Computed values

InAl₂NAs₂ (P3m1), biaxially strained by -3% in the (0001) plane
functional: PBEsol+D3(BJ)
average volume per atom: 18.8 Å3/atom

Mg3HgSe4 (P-43m), on the lattice of Mg3HgS4
functional: SCAN0
computed band gap: 3.56 eV

MgScInAl (Pmmm)
functional: AM05
average volume per atom: 19.8 Å3/atom

rocksaline MgMoN₂
functional: r2SCAN meta-GGA
heat of formation: -1.07 eV/atom

TiCoNiZn (F222)
functional: GGA-PBEsol
remark: doubtful: the average over energy may be far from the value at the Fermi level itself, and can even change the other way
electronic density of states near the Fermi level (within about 0.4 eV): 0.549 states/eV per atom

AgGaTe₂ (P-4m2)
functional: MS2
remark: doubtful: it includes the strain energy of another functional's geometry
heat of formation: -0.21 eV/atom
experiment: AgGaTe2 (I-42d): formation enthalpy = -140.2 kJ/mol

Cd₄SSeTe₂ (Cm)
functional: SevenNet-0 (machine-learned potential)
bulk modulus K: 37 GPa

Sc2AgZn (Cmcm)
functional: AM05
average volume per atom: 18.8 Å3/atom

TlK4CuO2S (P4/mmm)
functional: HISS+SOC
computed smallest valence-to-conduction band gap at the same k-point: 2.508 eV
m_h* (harmonic average over directions): 0.544 m0
VRH shear modulus G: 11.62 GPa
polycrystalline Young's modulus (Hill): 30.91 GPa
C11: 52.06 GPa
C12: 7.73 GPa

chalcopyrite LiGaSe₂
functional: r2SCAN meta-GGA
lowest zone-center optical phonon frequency (negative if imaginary): 76.12 cm-1
average high-frequency dielectric constant: 5.331
n_∞ (orientational average): 2.309
linear birefringence (e-ray index minus o-ray index): 0.085

VOCl (Pmmn)
functional: rVV10
electronic density of states near the Fermi level (within about 0.4 eV): 0.679 states/eV per atom
near-E_F spin polarization: 99.96 %
maximum spin magnetic moment on a single atom: 1.615 μB
experiment: ordered moment = 1.3 μB (for V, roughly, at 2 K, by neutron diffraction, on a powder)

LiHfIrGe (F-43m)
functional: GGA-PBEsol
computed band gap: 1.09 eV

Ca₂PbSe₃ (P-3m1)
functional: PET-OMAD-S (machine-learned potential)
C44: 41.30 GPa
Poisson's ratio (Voigt–Reuss–Hill average): 0.240
speed of sound (longitudinal, polycrystalline): 4.023 km s⁻¹
v_t (polycrystal): 2.352 km s⁻¹
Debye temperature derived from elastic moduli: 260.5 K

stannite Cu₂CdGeSe₄ (I-42m)
functional: PET-OMAD-S (machine-learned potential)
C44: 31.61 GPa
Poisson's ratio (Voigt–Reuss–Hill average): 0.341
speed of sound (longitudinal, polycrystalline): 4.011 km s⁻¹
v_t (polycrystal): 1.971 km s⁻¹
Debye temperature derived from elastic moduli: 233.1 K

HfO2 (Pmn21)
functional: AM05
average volume per atom: 10.9 Å3/atom
experiment: HfO2 (P21/c): volume = 11.53 Å³/atom (diffraction)

ordered Ti₀.₅Zr₀.₅C (R-3m)
functional: r2SCAN meta-GGA
lowest zone-center optical phonon frequency (negative if imaginary): 211.9 cm-1
phonon contribution to the basal-plane electrical resistivity at 300 K: 17.24 μΩ·cm
phonon-induced electrical resistivity in the c direction at 300 K: 15.13 μΩ·cm
dimensionless electron–phonon coupling λ_el-ph: 0.225
300 K electron mean free path: 18.38 nm